formula	symmetry	system	functional	remark	result	experiment
orthorhombic Ir2RuWO8	No. 47	Va_O^{×} (next to 2 Ir and 1 Ru), 24-atom supercell, referenced to the pure elements	PBE	-	formation energy 3.36 eV	-
MgCdS2O8	Amm2	-	MACE-MPA-0 (machine-learned potential)	-	formation energy -1.80 eV per atom	-
NiAgCu2	P-3m1	-	PBE	-	density of states within about 0.2 eV of the Fermi level 0.583 states/eV per atom; mean Fermi velocity 5.041 10⁵ m/s	-
orthorhombic CrMgPBr	No. 25	-	r²SCAN	-	theoretical band gap 0.00 eV	-
orthorhombic ReMoS4	No. 51	-	PET-OMAD-S (machine-learned potential)	doubtful: it includes the strain energy of another functional's geometry	formation energy -0.69 eV per atom	-
Ge2SiN4	P21/m	-	GLLB-SC	-	theoretical smallest direct gap 4.358 eV	-
Ga4AlAs5	Cm	(010) surface, 4.1 Å film	PBE	-	electron affinity 3.68 eV	-
orthorhombic germanium monoselenide	-	2D sheet, 3 monolayers	HSE06@PBE	-	ionization energy 4.77 eV	GeSe (orthorhombic layered, Pnma): ionisation energy = 5.48 eV (XPS)
tetragonal Ag2SrSi2 (1 0 0)	No. 139	4.3-Å-thick slab	SevenNet-0 (machine-learned potential)	-	surface energy 0.73 J/m²	-
monoclinic SnHfSe4	No. 12	2D sheet, 1-layer	optB86b-vdW	doubtful: it includes the strain energy of another functional's geometry	formation energy -0.72 eV per atom	-
HfZr2S6	P-3m1	(11-20) surface, 4.7 Å film	r²SCAN	-	surface energy -0.06 J/m²	-
rhombohedral AgCoAs4 (11-20)	No. 166	6.3-Å-thick slab	PBE	-	mean distance to the nearest neighbour 2.416 Å; distance between the film's outermost nuclei 4.473 Å; shortest distance between two atoms 2.303 Å	-